DFT results

Calculations on monoclinic Li₂UO₄ (lithium monouranate) in C2/m with r2SCAN meta-GGA yield a density of 5.96 g/cc, an E_compound − E_competing phases of 21 meV atom⁻¹ and an atomisation energy per atom of 5.75 eV per atom.
With r2SCAN meta-GGA, we obtain for cubic CdSc₂Se₄ in Fd3̄m an ion-clamped dielectric constant (r²SCAN) of 7.62.
With r2SCAN meta-GGA, we obtain for K2Ba2Pt in R-3m a density of 3.19 g/cc, an E_compound − E_competing phases of 6 meV atom⁻¹, an atomisation energy per atom of 2.72 eV per atom and an electronic DOS g(EF) of 0.62 per eV per atom.
Calculations on β-strontium carbodiimide with r²SCAN, averaged at 300 K yield a mean hole effective mass mh* of 1.16 m_e.
With GW (G0W0 from r²SCAN), we obtain for tetragonal Na₃AsS₄ (sodium tetrathioarsenate) in P4̄2₁c a calculated energy band gap of 3.63 eV.
With r²SCAN+rVV10, we obtain for orthorhombic SSe₂Tl₂ in Cmc2₁ a net magnetic moment μ of 0.00 μ_B/atom.
With r2SCAN meta-GGA, we obtain for orthorhombic F₆Mg₂NaRb in Cmc2₁ a density of 3.56 g/cc, an E_compound − E_competing phases of 31 meV atom⁻¹ and an atomisation energy per atom of 4.55 eV per atom.
Calculations on orthorhombic K₂BeF₄ (potassium fluoroberyllate) in Pnma with r²SCAN+rVV10 yield a low-frequency dielectric constant of 6.1.
With r2SCAN meta-GGA, we obtain for hexagonal Ca₂Ge₃La₃ in P6₃/mcm a formation enthalpy of -0.84 eV per atom.
With r²SCAN+rVV10, we obtain for tetragonal AsCuSiTi in P4/nmm a density of 6.17 g/cc, an E_compound − E_competing phases of 37 meV atom⁻¹, an atomisation energy per atom of 4.76 eV per atom and an electronic DOS g(EF) of 0.24 per eV per atom.
With r2SCAN meta-GGA, we obtain for cubic GdH₆Ir in F4̄3m a formation enthalpy of -0.56 eV per atom.
With r²SCAN+rVV10, we obtain for monoclinic AgTe₂Tl₃ in P2₁/c a low-frequency dielectric constant of 35.2.
With DFT (PBEsol), we obtain for β-palladium monohydride an electron-phonon resistivity at 300 K of 46.3 μΩ·cm.
Calculations on tetragonal H₂InLu₂ in I4/mmm with r2SCAN meta-GGA yield a net magnetic moment μ of 0.00 μ_B/atom.
Calculations on monoclinic CdF₂OZn in C2 with rev-vdW-DF2 yield a formation enthalpy of -1.85 eV per atom.
Calculations on trigonal F₆Mg₂Pb in P3̄1m with r²SCAN+rVV10 yield a net magnetic moment μ of 0.00 μ_B/atom.
Calculations on AgBiS2 in R-3m with r2SCAN meta-GGA yield a calculated energy band gap of 0.78 eV. Experimentally, AgBiS2 (alloy, Fm-3m) has a band gap of 0.98 eV (295 K, UV-Vis-NIR absorption).
With RPBE against the same mixture, we obtain for hexagonal BaCu in P6₃/mmc (compare: mixture) an E_RPBE(compound) − E_RPBE(competing-phase mixture) of -56 meV atom⁻¹.
With r2SCAN meta-GGA, we obtain for BaNdGaO4 in P212121 a hydrostatic piezoelectric charge coefficient of 0.0 pC/N, a maximum shear-mode piezoelectric charge coefficient of 3.1 pC/N and a maximum thickness-shear electromechanical coupling coefficient k² of 0.0 %.
With r²SCAN+rVV10 with independent particles and r²SCAN+rVV10's gap, we obtain for CdInGaTe4 in I-4 an independent-particle electronic dielectric constant of 9.39 and a spread of the absorption onset energy E_onset between polarisations of 0.19 eV.
With DFT (PBEsol), we obtain for YAuSiH in P3m1 a net magnetic moment μ of 0.00 μ_B/atom.
With HSE06 hybrid DFT, we obtain for trigonal B₂NaO₆Ta in P3̄ a net magnetic moment μ of 0.00 μ_B/atom.
With HSE06 hybrid DFT, we obtain for hexagonal K₂O₂ (dipotassium peroxide) in P6₃/mmc a calculated smallest valence-to-conduction band separation at the same k-point of 4.40 eV.
Calculations on LiPd2Be in Fm-3m with r2SCAN meta-GGA yield a net magnetic moment μ of 0.00 μ_B/atom.
Calculations on NaCl-type lanthanum monosulphide with r2SCAN meta-GGA yield a phonon-limited resistivity at 300 K along the most conductive direction (r2SCAN) of 17.22 μΩ·cm.
Calculations on Pd15P2 in R-3 with r2SCAN meta-GGA yield a width of the energy window where the principal components of Re ε differ in sign of 0.00 eV, a chroma in the L*a*b* color space of 5, a L* of 82, a CIE a* of 1, a color coordinate b* of 5 and a minimum plasma energy over polarizations of 3.01 eV.
With r2SCAN meta-GGA, we obtain for tetragonal BePt in P4/mmm a density of 14.91 g/cc, an E_compound − E_competing phases of -27 meV atom⁻¹, an atomisation energy per atom of 5.51 eV per atom and an electronic DOS g(EF) of 0.20 per eV per atom.
With r2SCAN meta-GGA, we obtain for triclinic F₃Li₅O₂ in P1̄ a volume of 8.3 Å³ per atom.
With r²SCAN+rVV10, we obtain for InSeBr in P21/m a calculated smallest valence-to-conduction band separation at the same k-point of 1.61 eV.
With r²SCAN with spin-orbit coupling, we obtain for rhombohedral I₆PbTe in R3 a valley splitting Δv of the valence band edge at the r²SCAN level of 132 meV.
With r²SCAN+rVV10, we obtain for orthorhombic InO₁₄P₄Sb in Pna2₁ a low-frequency dielectric constant of 6.3.
Calculations on orthorhombic AlOI (aluminium oxyiodide) in Pmmn with HSE06 hybrid DFT yield a calculated energy band gap of 3.12 eV.